Ba4In2Te2Se5 (P4/mbm)
functional: r2SCAN+rVV10
volume: 32.4 Å³/atom

Ca4Al15 (R-3m)
functional: r2SCAN
volume: 19.8 Å³/atom

Cu2ZnSiTe2S2 (Fmm2)
functional: r2SCAN+rVV10
volume: 21.8 Å³/atom

ZrTiSe4 (P2/m)
functional: optB86b-vdW
volume: 23.3 Å³/atom
experiment: volume 23.13 Å³/atom (diffraction)

Ti16Si31As (C2)
functional: r2SCAN
volume: 14.0 Å³/atom

TiAlSi (Cmcm)
functional: r2SCAN
volume: 14.9 Å³/atom

RbCaBi (P4/nmm)
functional: r2SCAN+rVV10
volume: 42.0 Å³/atom

Na2NpO4 (Pbca)
functional: r2SCAN+U
volume: 14.2 Å³/atom

Mn5B6 (Cmmm)
functional: r2SCAN+rVV10
volume: 8.2 Å³/atom

SrLaTa2O3N3 (Pc)
functional: r2SCAN
volume: 13.2 Å³/atom

CuV(PO4)2 (P2_1/m)
functional: r2SCAN+U
volume: 11.2 Å³/atom

Na4MgSi2Se6 (C2)
functional: r2SCANh
volume: 23.5 Å³/atom

Hf2N (dihafnium nitride) (Pnnm)
functional: r2SCAN
volume: 15.3 Å³/atom

Ba2Mg3In5 (P-4m2)
functional: r2SCAN
volume: 29.7 Å³/atom

LuBiO3 (R3c)
functional: HSE06
volume: 15.7 Å³/atom

PbCu2CdSeS3 (Cm)
functional: r2SCAN
volume: 22.9 Å³/atom

SbTe5 (P2/m)
functional: r2SCAN+rVV10
volume: 31.7 Å³/atom

SrMg4Ga2 (Cmmm)
functional: revTPSS
volume: 23.6 Å³/atom

La2MgMoO6 (P-1)
functional: r2SCAN
volume: 12.6 Å³/atom

CsSr2Nb3O10 (P4/mmm)
functional: r2SCAN
volume: 15.0 Å³/atom
experiment: volume 14.71 Å³/atom (diffraction)

KInSe2 (I4/mcm)
functional: r2SCAN+rVV10
volume: 27.9 Å³/atom
experiment: KInSe2 (C2/c): volume 31.17 Å³/atom (diffraction)

HfMoO4 (Cmmm)
functional: r2SCAN+rVV10
volume: 11.9 Å³/atom

Zr4AlC2 (Cmcm)
functional: PBEsol
volume: 16.3 Å³/atom

CaP (calcium monophosphide) (P-62m)
functional: r2SCAN
volume: 24.1 Å³/atom